{"formula": "trigonal YCuZnP2", "sg": "P3m1, #156", "xc": "PBE", "ρ [g/cm^3]": 5.179, "average nearest-neighbor distance [angstrom]": 2.483, "lattice constant a [angstrom]": 3.978, "lattice parameter c [angstrom]": 6.547, "average distance between Y and its 12 nearest neighbours [angstrom]": 3.082}
{"formula": "PtNiZn2", "sg": "Pmmm", "xc": "PBE", "ρ [g/cm^3]": 11.90, "average nearest-neighbor distance [angstrom]": 2.595, "lattice constant a [angstrom]": 2.816, "b-axis lattice constant [angstrom]": 3.424, "lattice parameter c [angstrom]": 5.563, "average distance between Pt and its 12 nearest neighbours [angstrom]": 2.708}
{"formula": "hexagonal NiSn", "sg": "P6_3/mmc, #194", "xc": "r2SCAN", "ρ [g/cm^3]": 8.663, "average nearest-neighbor distance [angstrom]": 2.563, "lattice constant a [angstrom]": 3.946, "lattice parameter c [angstrom]": 5.043, "average distance between Sn and its 6 nearest neighbours [angstrom]": 2.604, "experimental value": "a = 4.05, c = 5.12 Å (NiAs type)"}
{"formula": "rhombohedral ZnHfO3", "sg": "R-3c, #167", "xc": "PBEsol", "ρ [g/cm^3]": 8.267, "average nearest-neighbor distance [angstrom]": 1.949, "lattice constant a [angstrom]": 5.311, "lattice parameter c [angstrom]": 14.40, "average distance between Zn and its 3 nearest neighbours [angstrom]": 1.915}
{"formula": "fct CoPt", "case": "m/n superlattice, m = 1, n = 1", "xc": "PBE", "ρ [g/cm^3]": 15.60, "average nearest-neighbor distance [angstrom]": 2.664, "lattice constant a [angstrom]": 2.694, "lattice parameter c [angstrom]": 3.726, "average distance between Co and its 12 nearest neighbours [angstrom]": 2.674, "average distance between Pt and its 12 nearest neighbours [angstrom]": 2.674, "experimental value": "CoPt (P4/mmm): a = 2.691, c = 3.684 Å (diffraction); CoPt (phase not stated): density = 15.74 g/cm³ (annealed, partially ordered)"}
{"formula": "Pb4C2SiGe", "sg": "Pm", "case": "2 + 2 superlattice", "xc": "PBEsol", "ρ [g/cm^3]": 8.182, "average nearest-neighbor distance [angstrom]": 2.400, "lattice constant a [angstrom]": 8.309, "b-axis lattice constant [angstrom]": 4.038, "lattice parameter c [angstrom]": 11.55, "angle β between the conventional lattice vectors a and c [°]": 92.71}
{"formula": "rhombohedral Pb3CdSe2S2", "sg": "R3m, #160", "case": "m/n superlattice, m = 2, n = 2", "xc": "PBEsol", "ρ [g/cm^3]": 7.807, "average nearest-neighbor distance [angstrom]": 2.907, "lattice constant a [angstrom]": 4.161, "lattice parameter c [angstrom]": 40.69, "average distance between Se and its 6 nearest neighbours [angstrom]": 2.980, "average distance between S and its 6 nearest neighbours [angstrom]": 2.906}
{"formula": "Al4P3N", "sg": "Amm2", "xc": "LDA", "ρ [g/cm^3]": 2.589, "average nearest-neighbor distance [angstrom]": 2.132, "lattice constant a [angstrom]": 3.640, "b-axis lattice constant [angstrom]": 7.349, "lattice parameter c [angstrom]": 10.30, "mean shortest distance from Al to any other atom [angstrom]": 2.071}
{"formula": "half-Heusler MgCuSb", "xc": "r2SCAN", "ρ [g/cm^3]": 5.882, "average nearest-neighbor distance [angstrom]": 2.679, "lattice constant a [angstrom]": 6.186, "average distance between Sb and its 4 nearest neighbours [angstrom]": 2.679, "experimental value": "a = 6.152 Å (cubic fluorite-like)"}
{"formula": "trigonal ordered Al0.5Ga0.5As", "sg": "P3m1, #156", "case": "m/n superlattice, m = 4, n = 4", "xc": "PBEsol", "ρ [g/cm^3]": 4.490, "average nearest-neighbor distance [angstrom]": 2.453, "lattice constant a [angstrom]": 4.000, "lattice parameter c [angstrom]": 26.33, "average distance between Ga and its 4 nearest neighbours [angstrom]": 2.455, "average distance between Al and its 4 nearest neighbours [angstrom]": 2.457}
{"formula": "AgSn", "sg": "R-3m", "xc": "PBEsol", "ρ [g/cm^3]": 8.918, "average nearest-neighbor distance [angstrom]": 2.922, "lattice constant a [angstrom]": 3.326, "lattice parameter c [angstrom]": 13.21, "average distance between Sn and its 12 nearest neighbours [angstrom]": 3.124}
{"formula": "monoclinic Ga2ScAlAs4", "sg": "Pm, #6", "case": "m/n superlattice, m = 1, n = 1", "xc": "PBE", "ρ [g/cm^3]": 4.209, "average nearest-neighbor distance [angstrom]": 2.512, "lattice constant a [angstrom]": 7.208, "b-axis lattice constant [angstrom]": 4.114, "lattice parameter c [angstrom]": 7.223, "angle β between the conventional lattice vectors a and c [°]": 109.7}
{"formula": "Gd2LaYO6", "sg": "P3m1", "case": "1 + 1 superlattice", "xc": "PBEsol", "ρ [g/cm^3]": 7.447, "average nearest-neighbor distance [angstrom]": 2.318, "lattice constant a [angstrom]": 3.743, "lattice parameter c [angstrom]": 11.73, "average distance between La and its 7 nearest neighbours [angstrom]": 2.465, "average distance between Y and its 7 nearest neighbours [angstrom]": 2.378}
{"formula": "tetragonal Cd2MgZnO4", "sg": "P-4m2, #115", "case": "m/n superlattice, m = 2, n = 2", "xc": "PBEsol", "ρ [g/cm^3]": 5.689, "average nearest-neighbor distance [angstrom]": 2.033, "lattice constant a [angstrom]": 3.367, "lattice parameter c [angstrom]": 19.49, "average distance between Zn and its 4 nearest neighbours [angstrom]": 1.982, "average distance between Mg and its 4 nearest neighbours [angstrom]": 1.986}
{"formula": "ScVSi2", "sg": "Pmn21", "xc": "PBE", "ρ [g/cm^3]": 4.079, "average nearest-neighbor distance [angstrom]": 2.490, "lattice constant a [angstrom]": 3.623, "b-axis lattice constant [angstrom]": 6.757, "lattice parameter c [angstrom]": 5.057, "average distance between Si and its 9 nearest neighbours [angstrom]": 2.610}
{"formula": "tetragonal ordered Hf0.75Ti0.25", "sg": "P4/mmm, #123", "xc": "PBE", "ρ [g/cm^3]": 11.44, "average nearest-neighbor distance [angstrom]": 3.054, "lattice constant a [angstrom]": 3.123, "lattice parameter c [angstrom]": 8.678, "average distance between Hf and its 8 nearest neighbours [angstrom]": 3.099}